First-principles data

Formula	Symmetry	Case	Functional	Remark	Result	observed
HfWSiGeO8	No. 44	-	DFT (PBE)	doubtful: it includes the strain energy of another functional's geometry	formation energy -2.25 eV per atom	-
CoPdPt2Ge2Si2	No. 107	-	DFT (PBEsol)	-	theoretical band gap 0.00 eV	-
NaSr2SiI	No. 99	applied [100]–[001] shear of +2.25%	vdW-DF-C09	-	energy relative to the unstrained cell 0.164 meV/atom; shear stress 0.055 GPa	-
L12-ordered Fe3Pt	-	+2% equibiaxial strain in (001)	CHGNet 0.3.0 (machine-learned potential)	-	volume 13.0 Å³ per atom	unstrained Fe3Pt (Pm-3m): volume = 14.49 Å³/atom (diffraction)
CoGa2	P4/mmm	on the lattice of AgGa2	PET-OMat-S (machine-learned potential)	without LO-TO splitting	highest zone-center phonon 139 cm⁻¹	-
InGaSb2	No. 156	-1% equibiaxial strain in (0001)	DFT (PBE)	-	volume 33.2 Å³ per atom	-
Sr2MoNbO6	No. 123	-	DFT-LDA	-	formation energy -3.05 eV per atom	-
Al5InGa2Sb2As6	No. 6	ε_[010] = +1%, uniaxial	HSEsol	-	theoretical smallest direct gap 1.387 eV	-
2H-stannic sulfide	No. 164	+0.8% equibiaxial strain in (0001)	PBE0	-	theoretical band gap 2.59 eV	unstrained SnS2 (berndtite, P-3m1): band gap = 2.1 eV
HfSnO4	No. 109	at a pressure of 15 GPa	BLYP	-	volume 12.2 Å³ per atom	-
TiP2S6	No. 43	-	DFT (PBEsol)	-	formation energy -0.61 eV per atom	-
rutile (titanium(IV) oxide)	-	-3% equibiaxial strain in (001)	DFT (PBEsol)	-	strain normal to the (001) plane 2.244 %	-
manganese bismuthide (MnBi)	No. 194	-1.2% equibiaxial strain in (0001)	DFT-LDA	-	density of states within about 0.2 eV of the Fermi level 0.667 states/eV per atom; mean Fermi velocity 4.345 10⁵ m/s; spin polarisation near the Fermi level -16.96 %; largest spin moment on one atom 3.222 μB	unstrained MnBi (P63/mmc): ordered moment = 3.8 μB (powder, for Mn, 293 K, form factor extrapolated to H = 0, neutron diffraction)
In2Ga3AlAs6	No. 156	-	PBE0	-	theoretical band gap 1.49 eV	-
SnSi4Ge5	No. 8	(010) plane strained biaxially by +3.6%, remaining dimensions unchanged	PET-OMat-S (machine-learned potential)	-	energy relative to the unstrained cell 27.99 meV/atom; mean in-plane stress, positive in tension 4.903 GPa	-
MgZnO2	No. 166	ε_[0001] = -2%, uniaxial	DFT (PBEsol)	-	static dielectric constant 15.4	-